Calculated properties

According to r2SCAN, Ag2SrI4 (#12) (remark: without LO-TO splitting) has a highest-frequency Γ mode without LO–TO splitting of 132 cm^-1. At the PBEsol level, Sc2InAl2N5 (#166) (remark: without LO-TO splitting) shows a highest-frequency Γ mode without LO–TO splitting of 709 cm^-1. At the HSE06 level, Y2PdAg (#123) (+2% biaxial (110) strain at constant perpendicular cell length) (remark: without LO-TO splitting) shows a highest-frequency Γ mode without LO–TO splitting of 154 cm^-1. According to LDA, aluminium nitride (#216) ([001], [110] shear strain component = +3.6%) (remark: without LO-TO splitting) has a highest-frequency Γ mode without LO–TO splitting of 677 cm^-1. When AlN (F-43m) is measured, the highest zone-centre phonon is 646 cm⁻¹ (film, infrared spectroscopic ellipsometry). At the HSE06 level, Mg2ScPd2 (#12) (remark: without LO-TO splitting) shows a highest-frequency Γ mode without LO–TO splitting of 275 cm^-1. At the r2SCAN level, KAgC2 (#123) (-2.25% biaxial (110) strain at constant perpendicular cell length) (remark: without LO-TO splitting) shows a highest-frequency Γ mode without LO–TO splitting of 2081 cm^-1. Experiment gives unstrained KAgC2 (P4/mmm) a highest zone-centre phonon of 1963 cm⁻¹ (Raman). According to HSE06, CaNiGe (P4/nmm) (remark: without LO-TO splitting) has a highest-frequency Γ mode without LO–TO splitting of 225 cm^-1. At the PBEsol level, sodium aurate (#63) (remark: without LO-TO splitting) shows a highest-frequency Γ mode without LO–TO splitting of 606 cm^-1. At the r2SCAN+rVV10 level, SnHgSeTe (#186) (remark: without LO-TO splitting) shows a highest-frequency Γ mode without LO–TO splitting of 187 cm^-1. According to PBEsol, indium sulphide (#12) (+3% biaxial (001) strain at constant perpendicular cell length) (remark: without LO-TO splitting) has a highest-frequency Γ mode without LO–TO splitting of 293 cm^-1. As measured, unstrained In2S3 (beta, I41/amd) has a highest zone-centre phonon of 368 cm⁻¹ (300 K, Raman). At the HSE06 level, VSi (P213) (remark: without LO-TO splitting) shows a highest-frequency Γ mode without LO–TO splitting of 481 cm^-1. At the HSE06 level, Cu3O (#162) (P = 3 GPa) (remark: without LO-TO splitting) shows a highest-frequency Γ mode without LO–TO splitting of 456 cm^-1. According to MACE-MPA-0 (machine-learned potential), SrCu2O3 (#59) (-0.5% [001] uniaxial strain) (remark: without LO-TO splitting) has a highest-frequency Γ mode without LO–TO splitting of 562 cm^-1. According to HSE06, ordered Si0.5Sn0.5 (#186) (remark: without LO-TO splitting) has a highest-frequency Γ mode without LO–TO splitting of 359 cm^-1. At the PET-MAD-S 1.6 (machine-learned potential) level, SrGeCl (R-3m) (remark: without LO-TO splitting) shows a highest-frequency Γ mode without LO–TO splitting of 225 cm^-1. At the PBEsol level, Cu2ZnHfS4 (I-42m) (+1.6% biaxial strain in the (001) plane) (remark: without LO-TO splitting) shows a highest-frequency Γ mode without LO–TO splitting of 364 cm^-1. At the rVV10 level, WMoS2Se2 (#187) (remark: without LO-TO splitting) shows a highest-frequency Γ mode without LO–TO splitting of 403 cm^-1. According to rVV10, TiF (R-3m) (+2% biaxial strain in the (0001) plane, other dimensions held) (remark: without LO-TO splitting) has a highest-frequency Γ mode without LO–TO splitting of 493 cm^-1. According to SevenNet-l3i5 (machine-learned potential), Hg4SSeTe2 (P3m1) (remark: without LO-TO splitting) has a highest-frequency Γ mode without LO–TO splitting of 231 cm^-1. According to PBEsol, Zr2TiAu (#123) (remark: without LO-TO splitting) has a highest-frequency Γ mode without LO–TO splitting of 244 cm^-1. At the PET-OMAD-S (machine-learned potential) level, chalcopyrite silver aluminum disulfide (#122) (+2.4% biaxial (001) strain at constant perpendicular cell length) (remark: without LO-TO splitting) shows a highest-frequency Γ mode without LO–TO splitting of 401 cm^-1. At the MACE-MPA-0 (machine-learned potential) level, B2 IrAl (#221) ((110)-plane biaxial strain: +0.75%) (remark: without LO-TO splitting) shows a highest-frequency Γ mode without LO–TO splitting of 258 cm^-1. According to LDA, TaCuAl2 (#123) (remark: without LO-TO splitting) has a highest-frequency Γ mode without LO–TO splitting of 380 cm^-1. According to HISS, MoRu3Si4 (#146) (remark: without LO-TO splitting) has a highest-frequency Γ mode without LO–TO splitting of 462 cm^-1.